Computed values

With PET-OMAD-S (machine-learned potential), we obtain for Pb2ZrHfO6 in R3m (+1.6% uniaxial strain along [0001]) a volume of 14.4 Å³ per atom.
With GGA-PBE, we obtain for Zr2Nb4C3 in C2/m a volume of 15.0 Å³ per atom.
With PBE+U, we obtain for CdZnO2 in P3m1 (at 20 GPa) a volume of 12.3 Å³ per atom.
Calculations on NbTi5N6 in P-3m1 (ε_[1-100] = +0.75%, uniaxial) with GGA-PBEsol yield a volume of 9.5 Å³ per atom.
Calculations on Al6GaP7 in Cm with MACE-MPA-0+D3(BJ) (machine-learned potential) yield a volume of 20.2 Å³ per atom.
With GGA-PBEsol, we obtain for Ta3CN2 in Imm2 a volume of 11.5 Å³ per atom.
Calculations on CdZnCa8O10 in R-3m with GGA-PBE yield a volume of 13.7 Å³ per atom.
Calculations on Sn2PbSSe2 in P3m1 with PET-OMAD-S (machine-learned potential) yield a volume of 26.1 Å³ per atom.
With GGA-PBEsol, we obtain for CoNiO2 in R-3m a volume of 9.3 Å³ per atom.
Calculations on GaAl2As3 in Imm2 with PET-OMat-S (machine-learned potential) yield a volume of 23.6 Å³ per atom.
Calculations on Hf8C3N3 in C2/m (biaxially strained by -1% in the (001) plane) with GGA-PBEsol yield a volume of 13.2 Å³ per atom.
With SevenNet-l3i5 (machine-learned potential), we obtain for copper(I) gallium oxide in R3m (external pressure of 3 GPa) a volume of 12.1 Å³ per atom. Measurements on CuGaO2 (R-3m) at ambient pressure find a volume of 11.32 Å³/atom (diffraction).
Calculations on Zn2SnO3 in P3m1 with GGA-PBE yield a volume of 14.5 Å³ per atom.
With SevenNet-0 (machine-learned potential), we obtain for Cu2NiCo in Imm2 (ε_[001] = -1.5%, uniaxial) a volume of 11.2 Å³ per atom.
Calculations on Sb4Ga3P5As2 in R3m with PW91 yield a volume of 28.5 Å³ per atom.
Calculations on Cd2SSe in P-4m2 with r²SCAN yield a volume of 27.1 Å³ per atom.
Calculations on MoTiSi2 in Pmc2_1 with optB88-vdW yield a volume of 14.6 Å³ per atom.
With GGA-PBE, we obtain for WMoN2 in P3m1 (+3% biaxial strain in the (10-10) plane) a volume of 12.2 Å³ per atom.
With r²SCAN, we obtain for In3Sc2YN6 in P4mm (P4mm-type order, 40% pairs of dissimilar atoms) a volume of 12.6 Å³ per atom.
Calculations on In3P2As in P3m1 with GGA-PBE yield a volume of 27.7 Å³ per atom.
Calculations on 10H-zinc(II) sulfide (biaxially strained by +1.6% in the (10-10) plane) with GGA-PBEsol yield a volume of 19.6 Å³ per atom. Experimentally, unstrained ZnS (10-layer polytype, P63mc) has a volume of 19.76 Å³/atom (diffraction).
With GGA-PBE, we obtain for NbMoCN in P3m1 a volume of 10.8 Å³ per atom.
Calculations on BaSrFeBiO6 in F-43m (at 6 GPa) with GGA-PBEsol (remark: not the ground state) yield a volume of 13.1 Å³ per atom.
With PET-MAD-S 1.6 (machine-learned potential), we obtain for Li2CaSi2 in I4/mmm (external pressure of 6 GPa) a volume of 17.3 Å³ per atom.